DFT results

| formula | space group | system | method | remark | result | experimental value |
|---|---|---|---|---|---|---|
| half-Heusler CoNbSb | F-43m | - | r2SCAN+rVV10 | - | volume 17 Å3/atom | - |
| Cu₂Ni₅Ta | I4/mmm | - | r²SCAN | - | bulk elastic modulus 213 GPa | - |
| GaCdRh₂ | P4/mmm | - | r²SCAN | - | enthalpy of formation -0.5 eV atom⁻¹ | - |
| CdCu₂GeTeSe₃ | Cm | - | HSE06 | - | magnetization M 0.0 Bohr magnetons per atom | - |
| PbBa₃Te₄ | Pmmm | - | r2SCAN+rVV10 | with spin-orbit coupling | E_hull (compound itself excluded from the hull) 31 meV per atom | - |
| NiPbSr₃O₆ | R-3c | (21-31) surface | r²SCAN | perhaps lowered by a distortion | specific surface energy 0.8 J/m^2 | - |
| Cr₂Ti₂C₃ | C2/m | (001) surface | r²SCAN | - | work function 4.3 eV | - |
| Sc5Sn2Bi2 | Cmce | - | r2SCAN+rVV10 | - | magnetization M 0.1 Bohr magnetons per atom | - |
| KVO3 | Pbcm | - | r2SCAN+rVV10 | - | magnetization M 0.0 Bohr magnetons per atom | - |
| Ga₂InAg₃Se₆ | I-4 | - | HSE06 | - | calculated direct gap Eg^dir 1.26 eV | - |
| Al₂Lu₄O₉ | P2₁/c | - | HSE06 | - | calculated direct gap Eg^dir 5.79 eV | - |
| VMnLiO₄ | Cmcm | (010) surface | r2SCAN+U | - | ionization potential (IP) 6.9 eV | - |
| cubic perovskite TiSrO₃ | - | - | r2SCANh | - | volume 12 Å3/atom | volume 11.91 Å³/atom (diffraction) |
| Hf3GeO8 | I-42m | gap: HSE06, wavelength: 589, thickness: 500 | r2SCAN with independent particles and HSE06's gap, at 589 nm | - | refractive index n at 589 nm (below the direct band gap) 2.08; Δn at 589 nm (for hν < direct Eg) 0.067 | - |
| GaZn₂AgS₄ | I-42m | (102) surface | r2SCAN+rVV10 | - | ionization potential (IP) 6.1 eV | - |
| IrHo | Pm-3m | (111) surface | r²SCAN | - | specific surface energy 1.8 J/m^2 | - |
| mu-Ni₆Nb₇ | - | - | PBEsol | - | volume 14 Å3/atom | - |
| ZnCd₂S₃ | Cmc2₁ | - | r2SCAN+rVV10 | - | enthalpy of formation -0.8 eV atom⁻¹ | - |
| ZnNi₂Gd₂ | P4/mbm | - | r²SCAN | - | enthalpy of formation -0.3 eV atom⁻¹ | - |
| Zr₄Sr₃BaO₁₂ | I4mm | (110) surface | band alignment in G0W0 (on r2SCAN's bands) | the crystal distorts in a learned potential | G₀W₀ ionisation potential (IP) 7.49 eV; G0W0 electron affinity 2.13 eV | - |
| CaAu3Sn2 | C2/m | - | HSE06 | - | calculated bandgap 0.0 eV | - |
| Ni2VTe3 | P21/m | - | r2SCAN, with faces that a learned potential relaxed and DFT didn't | - | nanoparticle formation energy ΔEf at a size of 5 nm, using slab models relaxed only with a machine-learned interatomic potential -0.250 eV atom⁻¹ | - |
| Ba2La2Se5 | Cmcm | - | r²SCAN | - | mass per unit volume 5.12 g/cm^3; E_hull (compound itself excluded from the hull) 40 meV per atom; atomization energy per atom 5.07 eV atom⁻¹ | - |
| orthorhombic perovskite YLaO₃ | - | (100) surface | r2SCAN+rVV10 | - | electron affinity (semilocal DFT) 0.83 eV; depth of the valence band maximum below the vacuum level in semilocal DFT 5.81 eV | - |